Mg₂CdZn₂Se₅ in I4̄m2, tetragonal by MACE-MPA-0 (machine-learned potential) -> bulk modulus 48 GPa
W₁₀AgAu in C2/m, monoclinic by PBEsol -> density 18.66 g/cm³, mean distance to the nearest neighbour 2.672 Å, lattice constant a 6.484 Å, lattice constant b 8.907 Å, lattice constant c 6.800 Å, β of the conventional cell 103.8 °
LaSn₂Ge₂ in P3̄m1, trigonal by r2SCAN -> formation energy -0.30 eV per atom
ScCu2GaO4 in P-3m1 by rev-vdW-DF2 -> calculated smallest direct gap 1.506 eV
Rb₂AuLiSe₂ in C2/m, monoclinic by WC -> mean electron effective mass 0.40 electron masses
Ru₇Rh₂ in P3̄1m, trigonal by r2SCAN -> resistivity from phonons at 300 K (in the basal plane) 13.66 μΩ cm, resistivity from phonons at 300 K (along c) 16.55 μΩ cm, electron-phonon coupling constant λ 0.711, electrons' mean free path at 300 K 4.661 nm
BaCu2GeS4 in P3121, at 2 GPa by PBEsol (remark: without LO-TO splitting) -> highest zone-center phonon frequency 399 cm⁻¹
CrGaV₂O₈ in C2/m, monoclinic by B3PW91 -> net magnetic moment 0.25 μB per atom
NiW3B4 in Cm, +1.8% shear strain between [100] and [010] by MACE-MPA-0 (machine-learned potential) -> energy relative to the unstrained cell 1.499 meV/atom, shear stress 2.698 GPa
aluminium tetraoxycarbide in I4̄, tetragonal by TASK -> mean electron effective mass 0.39 electron masses
La₃Mg₂Ga in P3̄m1, trigonal, constrained to the La₃In₂Ga lattice by PET-MAD-S 1.6 (machine-learned potential) (remark: without LO-TO splitting) -> highest zone-center phonon frequency 207 cm⁻¹
Zn₂GeSiSb₃As in P1, triclinic by r2SCAN -> formation energy -0.08 eV per atom
ScZn₄Al in F4̄3m, cubic by HSE06 (remark: without LO-TO splitting) -> highest zone-center phonon frequency 267 cm⁻¹
Na3CrH6 in R-3 by AK13 -> calculated band gap 3.91 eV
Cd2SSe in I-42d by evGW0@PBEsol -> calculated band gap 1.45 eV
MgTlSb in P4/nmm by GLLB-SC -> calculated smallest direct gap 1.314 eV
GeSi7 in P3m1 by r2SCAN -> calculated smallest direct gap 1.182 eV
Rh₃CuAl₄ in P4/mmm, tetragonal by PBEsol -> density of states within about 0.2 eV of the Fermi level 0.227 states/eV per atom
La2InSi in P4/mmm by HSE06 (remark: doubtful: it includes the strain energy of another functional's geometry) -> formation energy -0.60 eV per atom
Sc₂Ru₃Sn in C2/m, monoclinic by PET-OMat-S (machine-learned potential) -> volume 16.6 Å³ per atom
Au₃Pd in P6₃/mmc, hexagonal by r2SCAN -> resistivity from phonons at 300 K (in the basal plane) 3.382 μΩ cm, resistivity from phonons at 300 K (along c) 3.831 μΩ cm, electron-phonon coupling constant λ 0.139, electrons' mean free path at 300 K 31.96 nm
antiperovskite Mg₃NSb by PET-OMAD-S (machine-learned potential) -> shear modulus (Hill average) 57.43 GPa, Young's modulus (Hill average) 140.2 GPa, elastic constant C11 139.8 GPa, elastic constant C12 55.47 GPa, elastic constant C44 70.65 GPa, Poisson's ratio (Hill average) 0.220
In2Ga2S2TeSe in Pm by LDA -> formation energy -0.46 eV per atom
Be2Zn3Se5 in R3m by PBEsol -> volume 20.2 Å³ per atom
YPdIn in P6̄2m, hexagonal by r2SCAN+D3(BJ) -> density of states within about 0.4 eV of the Fermi level 0.567 states/eV per atom
Ti₂FeZn₃ in R3̄m, rhombohedral by PBEsol (remark: doubtful) -> shear modulus (Hill average) 80.34 GPa, Young's modulus (Hill average) 199.7 GPa, elastic constant C11 227.1 GPa, elastic constant C12 84.17 GPa, elastic constant C13 76.81 GPa, elastic constant C33 234.1 GPa
L11 PtCu in R-3m, +1.5% biaxial strain in the (11-20) plane by r2SCAN -> lattice constant c 12.98 Å, density 15.48 g/cm³, mean distance to the nearest neighbour 2.667 Å, shortest distance from Cu to its first shell of neighbours 2.667 Å, longest distance from Cu to its first shell of neighbours 2.739 Å, strain normal to the (11-20) plane -1.107 % [experiment: unstrained PtCu (L1_1 (rhombohedral, ordered), R-3m): a = 2.7, c = 12.9 Å; unstrained PtCu (hongshiite, R-3m): density 15.75 g/cm³]
RuCuGa2 in Fm-3m by MS-B86bl -> density of states within about 0.2 eV of the Fermi level 0.458 states/eV per atom, mean Fermi velocity 6.503 10⁵ m/s
zinc silicon diarsenide in Pna2₁, orthorhombic by AM05 -> calculated band gap 1.00 eV [experiment: ZnSiAs2 (chalcopyrite, I-42d): band gap 1.7 eV (300 K, direct)]
RhIn in P2₁3, cubic by AM05 -> calculated band gap 0.00 eV
Mg₃Ga in Pm3̄m, cubic by r2SCAN+rVV10 -> volume 19.9 Å³ per atom
marcasite-type iron diselenide in Pnnm, orthorhombic, external pressure of 2 GPa by PBEsol -> bulk modulus 149 GPa [experiment: FeSe2 (marcasite-type orthorhombic, Pnnm) at ambient pressure: bulk modulus 114.1 GPa (single crystal, 300 K, single-crystal X-ray microdiffraction in diamond anvil cell)]